First-principles data

hcp Tc (P63/mmc, hexagonal) | r²SCAN | resistivity times mean free path, ρλ (in the basal plane) 5.621 10⁻¹⁶ Ω m² | resistivity times mean free path, ρλ (along c) 3.856 10⁻¹⁶ Ω m²
Ta3W3Al2 (R32) | EAM (force field) | lowest optical phonon at the zone centre (negative if imaginary) 85.01 cm⁻¹
niobium carbide (NbC) (P63/mmc, hexagonal) | PET-MAD-S 1.6 (machine-learned potential) | bulk modulus 304 GPa [experimental value: NbC (Fm-3m): bulk modulus 296 GPa]
BN (P-6m2, hexagonal) | HSE | calculated band gap 5.70 eV [experimental value: optical gap 6.04 eV (deep-UV cryogenic micro-photoluminescence of the exciton)]